Computed values

Within r²SCAN, SrRu2P2 (I4/mmm) is found to have a states at the Fermi level per eV per atom of its element (Sr 4d) of 0.15, a states at the Fermi level per eV per atom of its element (Ru 4d) of 0.41 and a states at the Fermi level per eV per atom of its element (P 3p) of 0.21. monoclinic SnCrO4 (#14) was studied in r2SCAN+U, where its formation energy equals -1.95 eV/atom. As measured, Na2ThP2O8 (C2/c) has a volume of 12.34 Å³/atom (diffraction). monoclinic Na2ThP2O8 (#15) was studied in r²SCAN, where its volume equals 12.5 Å³/atom. orthorhombic OsMg2H4 (#63) was studied in r²SCAN, where its electron mass (along a) equals 0.62 m_e, its electron mass (along b) equals 0.91 m_e and its electron mass (along c) equals 1.2 m_e. Within HSE, rhombohedral zinc hexafluorogermanate (ZnGeF6) (#148) is found to have a computed band gap of 7.27 eV. triclinic C19H14F3OP (#2) was studied in r2SCAN+rVV10 shifted to the HSE06 gap, where its onset of direct absorption at 1 per μm equals 5.01 eV, its computed onset above band gap equals 0.05 eV, its onset of direct absorption at 10 per μm equals 5.06 eV, its direct absorption at 589 nm equals 0.00 per μm and its efficiency of an ideal solar cell 0.5 μm thick by direct absorption equals 0.0 %. Within r²SCAN, orthorhombic ordered K0.5Li0.5YO2 (#63) is found to have a computed band gap of 4.16 eV. Within r²SCAN, rhombohedral Mo2Ba3O9 (#167) is found to have a quadrupole coupling size (Mo) of 4.66 MHz and a highest NQR line (Mo) of 1.40 MHz. monoclinic PuNd3N4 (#13) was studied in HSE (remark: 4f levels left out), where its computed band gap equals 0.00 eV. Within r²SCAN, tetragonal BiPr2O2 (#139) (remark: metallic, and in good metals electrons carry most of the heat) is found to have a bulk over shear modulus of 2.09, a longitudinal sound speed of 3.82 km/s, a transverse sound speed of 2.07 km/s, a mean sound speed of 2.31 km/s, a Debye temperature of 241 K and a minimum lattice thermal conductivity of 0.55 W/(m K). Gd3MnGaS7 (P63) was studied in r²SCAN, where its net magnetic moment equals 0.00 μB/atom. CaLaPt2Ga2 (P-3m1) was studied in r²SCAN, where its interband ε2 (0.5 eV) equals 66, its interband ε2 (0.75 eV) equals 45, its interband ε2 (1 eV) equals 30, its interband ε2 (1.25 eV) equals 21, its interband ε2 (1.5 eV) equals 12 and its interband ε2 (2 eV) equals 8.0. Within r2SCAN+U, monoclinic MnTeO4 (#14) is found to have a computed least direct gap slope with log volume of 1.32 eV, a log moment slope with log volume of 0.09 and a hydrostatic bulk modulus of 141 GPa. Within r²SCAN, Mg2Ag3Sn2 (Immm) is found to have a colour CIELAB (L*) of 81, a colour CIELAB (a*) of 2, a colour CIELAB (b*) of -6 and a colour CIELAB (C*) of 6. LiOsO2F2 (P21/c) was studied in r²SCAN, where its formation energy equals -2.00 eV/atom. Within r2SCAN shifted to the HSE06 gap, CsClF4 (I4/mcm) is found to have a refractive index at long wavelengths of 1.58, an electronic permittivity of 2.49, a refractive index at 589 nm of 1.60, a birefringence at long wavelengths of 0.148, a birefringence at 589 nm of 0.159 and a Abbe number of 35.